We ran PBEsol on Cl6 Cs2 Mo1 (Fm-3m) and found that its density is 3.613 g/cm³, its mean distance to the nearest neighbour is 2.647 Å, its lattice constant a is 10.18 Å and its mean distance from the Mo site to its 6 nearest neighbours is 2.373 Å. In experiments on it, a = 10.212 Å (293 K, diffraction).
When TeSe2 (P43212) (-1% biaxial strain in the (110) plane) is calculated with PBE, the volume is 32 Å³/atom.
When Cd2 Hf1 O6 Sn1 (I4/m) is calculated with MACE-MPA-0 (machine-learned potential) (remark: without LO-TO splitting), the highest zone-center phonon is 795 cm-1.
When a 2D slab of Sb2 Te3 (both in-plane lattice constants changed by +1%) is calculated with r²SCAN, the ionization potential is 5.2 eV.
When H4 Sc1 Zr1 (R-3m) (with the lattice vectors of ScTiH4) is calculated with r²SCAN, the calculated band gap is 0.0 eV.
When Nb2 S1 Se7 W2 (Pm) (biaxial ε_∥ = -1%, (001) plane) is calculated with PBE, the density of states within about 0.4 eV of the Fermi level is 0.445 states/eV per atom.
When Ga1 P1 (R-3m) is calculated with r²SCAN, the calculated band gap is 1.0 eV. Experimentally, Ga1 P1 (phase not stated) has a band gap of 2.26 eV (indirect, p-type).
We ran SevenNet-l3i5 (machine-learned potential) on L10 PdAu (P4/mmm) and found that its volume is 17 Å³/atom.
When SnSi2CGe2 (Imm2) is calculated with PBEsol, the longest distance from C to its first shell of neighbours is 2.262 Å.
When Ca3 Fe4 Ge4 (I-42m) is calculated with PBE, the formation energy is -0.4 eV/atom.
When HfZr2TiO8 (C222) is calculated with PBEsol, the volume is 13 Å³/atom.
When Hf1 O6 Sn2 Ti1 (Amm2) is calculated with PBEsol (remark: without LO-TO splitting), the highest zone-center phonon is 730 cm-1.